Calculations on BaCoAsO6 (space group P312) with SOGGA yield an elastic stiffness constant C44 of 38.05 GPa, a highest spin moment of any atom of 1.179 μ_B, a Voigt-Reuss-Hill Poisson ratio ν_VRH of 0.321, a polycrystalline longitudinal elastic wave velocity vl of 5.762 km/s, a transverse elastic wave velocity in the polycrystal of 2.961 km/s and an elastic-constant Debye temperature TD of 417.5 K.

With HSE06, we obtain for Mn2GaSi (space group P4/mmm) (remark: doubtful) an elastic stiffness constant C44 of 12.01 GPa, a Voigt-Reuss-Hill Poisson ratio ν_VRH of 0.306, a polycrystalline longitudinal elastic wave velocity vl of 4.004 km/s, a transverse elastic wave velocity in the polycrystal of 2.115 km/s and an elastic-constant Debye temperature TD of 281.0 K.

With SevenNet-l3i5 (machine-learned potential), we obtain for LaTlSe2 (space group R-3m) an elastic stiffness constant C44 of 15.77 GPa, a Voigt-Reuss-Hill Poisson ratio ν_VRH of 0.301, a polycrystalline longitudinal elastic wave velocity vl of 2.969 km/s, a transverse elastic wave velocity in the polycrystal of 1.583 km/s and an elastic-constant Debye temperature TD of 164.6 K.

With PET-OMat-S (machine-learned potential), we obtain for BeZnGe2N4 (space group I-4) an elastic stiffness constant C44 of 154.4 GPa, a Voigt-Reuss-Hill Poisson ratio ν_VRH of 0.229, a polycrystalline longitudinal elastic wave velocity vl of 7.736 km/s, a transverse elastic wave velocity in the polycrystal of 4.587 km/s and an elastic-constant Debye temperature TD of 690.1 K.

With PET-OMat-S+D3(BJ) (machine-learned potential), we obtain for Cd4Zn2STe5 (space group P3m1) an elastic stiffness constant C44 of 12.57 GPa, a Voigt-Reuss-Hill Poisson ratio ν_VRH of 0.362, a polycrystalline longitudinal elastic wave velocity vl of 3.277 km/s, a transverse elastic wave velocity in the polycrystal of 1.524 km/s and an elastic-constant Debye temperature TD of 162.7 K.

Calculations on CuSnBiTe (space group R3m) with PET-MAD-S 1.6 (machine-learned potential) yield an elastic stiffness constant C44 of 11.29 GPa, a Voigt-Reuss-Hill Poisson ratio ν_VRH of 0.325, a polycrystalline longitudinal elastic wave velocity vl of 3.034 km/s, a transverse elastic wave velocity in the polycrystal of 1.546 km/s and an elastic-constant Debye temperature TD of 163.1 K.

Calculations on Mg4ZrAg (space group P4/mmm) with MACE-MPA-0 (machine-learned potential) yield an elastic stiffness constant C44 of 47.38 GPa, a Voigt-Reuss-Hill Poisson ratio ν_VRH of 0.328, a polycrystalline longitudinal elastic wave velocity vl of 4.504 km/s, a transverse elastic wave velocity in the polycrystal of 2.280 km/s and an elastic-constant Debye temperature TD of 275.7 K.

Calculations on Cu3Ir4Ga2 (space group P-3m1) with MACE-MPA-0 (machine-learned potential) yield an elastic stiffness constant C44 of 59.27 GPa, a Voigt-Reuss-Hill Poisson ratio ν_VRH of 0.371, a polycrystalline longitudinal elastic wave velocity vl of 4.496 km/s, a transverse elastic wave velocity in the polycrystal of 2.038 km/s and an elastic-constant Debye temperature TD of 286.8 K.

Calculations on Ga4PAs2Sb (space group P-42m) with PET-OMAD-S (machine-learned potential) yield an elastic stiffness constant C44 of 48.65 GPa, a Voigt-Reuss-Hill Poisson ratio ν_VRH of 0.249, a calculated Vickers hardness (empirical relation) of 5.645 GPa, a polycrystalline longitudinal elastic wave velocity vl of 4.654 km/s, a transverse elastic wave velocity in the polycrystal of 2.691 km/s and an elastic-constant Debye temperature TD of 311.0 K.

Calculations on LiCu2SbS4 (space group I-4) with PET-OMat-S (machine-learned potential) yield an elastic stiffness constant C44 of 31.56 GPa, a Voigt-Reuss-Hill Poisson ratio ν_VRH of 0.312, a polycrystalline longitudinal elastic wave velocity vl of 4.614 km/s, a transverse elastic wave velocity in the polycrystal of 2.413 km/s and an elastic-constant Debye temperature TD of 294.3 K.

Calculations on Hf3SeS5 (space group R3) with PET-OMat-S+D3(BJ) (machine-learned potential) yield an elastic stiffness constant C44 of 10.76 GPa and a Voigt-Reuss-Hill Poisson ratio ν_VRH of 0.223.

With PET-OMAD-S (machine-learned potential), we obtain for WC-type vanadium(III) nitride an elastic stiffness constant C44 of 247.0 GPa, a highest phonon frequency at q = 0 for the cell used in the calculation of 596.3 cm-1, a Voigt-Reuss-Hill Poisson ratio ν_VRH of 0.173, a polycrystalline longitudinal elastic wave velocity vl of 10.04 km/s, a transverse elastic wave velocity in the polycrystal of 6.312 km/s and an elastic-constant Debye temperature TD of 1021 K. Experimentally, VN (B1, Fm-3m) has a Debye temperature of 420 K (calorimetric, computed per mole of metal atoms only, low-temperature specific heat). Experimentally, VN (Fm-3m) has a Poisson's ratio of 0.256 (film, VRH average of measured elastic constants).

With PET-OMat-S (machine-learned potential), we obtain for Al4In3Ga (space group P4/mmm) (remark: doubtful: it relaxed to a cell whose proportions differ from the given one's by over 8%) an elastic stiffness constant C44 of 5.69 GPa, a Voigt-Reuss-Hill Poisson ratio ν_VRH of 0.442, a polycrystalline longitudinal elastic wave velocity vl of 3.390 km/s, a transverse elastic wave velocity in the polycrystal of 1.093 km/s and an elastic-constant Debye temperature TD of 134.4 K.

With PET-MAD-S 1.6 (machine-learned potential), we obtain for Al7PAs4Sb2 (space group R3m) an elastic stiffness constant C44 of 33.08 GPa, a Voigt-Reuss-Hill Poisson ratio ν_VRH of 0.262, a calculated Vickers hardness (empirical relation) of 5.422 GPa, a polycrystalline longitudinal elastic wave velocity vl of 5.469 km/s, a transverse elastic wave velocity in the polycrystal of 3.108 km/s and an elastic-constant Debye temperature TD of 354.9 K.

With PET-OMAD-S+D3(BJ) (machine-learned potential), we obtain for MgZn2S2Se (space group I-4m2) an elastic stiffness constant C44 of 33.36 GPa, a Voigt-Reuss-Hill Poisson ratio ν_VRH of 0.340, a polycrystalline longitudinal elastic wave velocity vl of 5.062 km/s, a transverse elastic wave velocity in the polycrystal of 2.492 km/s and an elastic-constant Debye temperature TD of 303.4 K.

With PET-OMat-S (machine-learned potential), we obtain for CrZrCN (space group R3m) (remark: not the ground state) an elastic stiffness constant C44 of 136.5 GPa, a Voigt-Reuss-Hill Poisson ratio ν_VRH of 0.257, a polycrystalline longitudinal elastic wave velocity vl of 7.935 km/s, a transverse elastic wave velocity in the polycrystal of 4.537 km/s and an elastic-constant Debye temperature TD of 679.5 K.